First-principles data

formula	space group	case	method	remark	result	lab value
RePb2LiO6	#225	-	SevenNet-l3i5 (machine-learned potential)	without LO-TO splitting	highest phonon wavenumber at q = 0 (without LO–TO splitting) 765 cm^-1	-
RuNi	P4/mmm	+3% shear strain between [001] and [100]	DFT-r2SCAN	-	average distance from each atom to its closest neighbor 2.548 Å; shortest Ni–neighbor distance in the first coordination shell 2.548 Å; first-shell Ni bond distance (max.) 2.602 Å	-
CdSnSeTe	Ima2	-	DFT-r2SCAN	-	ΔEf -0.34 eV/atom	-
CdGeO2	#99	at 1 GPa	HSE06@PBE	-	calculated smallest direct gap 1.765 eV	-
MoP	P63/mmc	-	DFT-PBEsol	-	volume 14.2 Å³/atom	MoP (P-6m2): volume 14.35 Å³/atom (diffraction)
Lu4ZrO4Se4	C2/m	-	DFT-PBE	-	ΔEf -2.71 eV/atom	-
MnSe	P63mc	-	DFT-r2SCAN	not the ground state	maximum local spin moment 4.395 μ_B	-
GaAs	-	-	DFT-PBEsol	-	compression modulus 71 GPa	bulk modulus 75.5 GPa (zincblende, 300 K)
LiOH	#129	-	PBE+D3(BJ)	-	static dielectric constant 7.0	-
Sn2PbBaF8	-	two-dimensional crystal, +3% biaxial strain in its plane	PBE+D3(BJ)	-	total energy per atom referenced to zero strain 9.082 meV atom⁻¹; mean normal membrane stress (tension positive) 1.628 N/m	-
Ba2ScNbSe6	Fm-3m	-	MACE-MPA-0 (machine-learned potential)	-	compression modulus 47 GPa	-
ordered PbTi0.5Hf0.5O3	#38	at 6 GPa	DFT-PBEsol	-	electron band mass 0.43 m₀	-
AuSbMo2O8	#3	-	DFT-PBEsol	-	volume 13.0 Å³/atom	-
ordered Hf0.5Zr0.5O2	#88	-	BLYP	-	ΔE relative to P-4m2 0.48 meV atom⁻¹	-
NbMo2TiO8	#35	-	LAK	-	average DOS within approximately ±0.4 eV of the Fermi level 0.373 states/eV per atom	-
GeBi2Te4	#166	-	DFT-r2SCAN	doubtful	average DOS within approximately ±0.2 eV of the Fermi level 0.245 states/eV per atom	-
CaSi2	#191	on the lattice of BaSi2	DFT-r2SCAN	doubtful	average electron speed at the Fermi level 7.682 10⁵ m/s	-
hcp Cd	#194	at 4 GPa	DFT-PBE	-	calculated VBM–CBM gap 0.00 eV	Cd (P63/mmc) at ambient pressure: band gap 0 eV (a metal, no gap)
Ga5AlN6	#8	-	PET-OMAD-S (machine-learned potential)	-	lowest optical-branch frequency at the BZ center (negative for an imaginary mode) 135.0 cm^-1	-
NbWO4	Cmmm	-	DFT-PBEsol	-	ΔEf -2.29 eV/atom	-
ScInYGaN4	P2/m	-	DFT-PBE	doubtful: it includes the strain energy of another functional's geometry	ΔEf -0.73 eV/atom	-
PdIrRu2Si8	#160	at 6 GPa	DFT-PBE	-	average DOS within approximately ±0.4 eV of the Fermi level 0.358 states/eV per atom	-
GaS	#166	-	r2SCAN+D4	-	compression modulus 37 GPa	GaS (P63/mmc): bulk modulus 37 GPa
boron subarsenide (B6As)	-	-	r2SCAN+SOC	-	calculated VBM–CBM gap 2.86 eV	band gap 3.47 eV
rutile GeO2	#136	-	DFT-PBE	-	volume 9.9 Å³/atom	volume 9.22 Å³/atom (diffraction)
ordered AgIn0.5Al0.5Se2	#39	-	DFT-PBE	doubtful: it includes the strain energy of another functional's geometry	ΔE relative to the I-4 configuration 32.36 meV atom⁻¹	-
GaVC2	P3m1	+4.5% uniaxial strain along [0001]	DFT-PBEsol	-	cell length a 3.341 Å; cell length c 9.764 Å; D_calc 5.092 g cm⁻³; average distance from each atom to its closest neighbor 1.926 Å; shortest Ga–neighbor distance in the first coordination shell 1.978 Å; first-shell Ga bond distance (max.) 2.061 Å	-
SnNb3	#221	-1% biaxial strain in the (111) plane	DFT-r2SCAN	-	volume 18.5 Å³/atom	unstrained SnNb3 (Pm-3n): volume 18.42 Å³/atom (diffraction)
NbHfO4	#65	-	MACE-MPA-0 (machine-learned potential)	without LO-TO splitting	highest phonon wavenumber at q = 0 (without LO–TO splitting) 637 cm^-1	-
MnBr2	C2/m	-	HSEsol	-	calculated VBM–CBM gap 4.29 eV	MnBr2 (P-3m1): band gap 4.4 eV (film, 1 layer, 1.7 K, scanning tunnelling spectroscopy)
VCl2	C2/m	-	DFT (LDA)	-	volume 18.4 Å³/atom	-
ordered Cs0.5Rb0.5GeCl3	#6	-	DFT-r2SCAN	-	electron band mass 1.45 m₀	-